KBi(NO3)Cl3 (P21/c): theory against experiment

Volume
- calculated, r2SCAN: 20.67 Å³/atom
- measured: 20.47 Å³/atom (diffraction)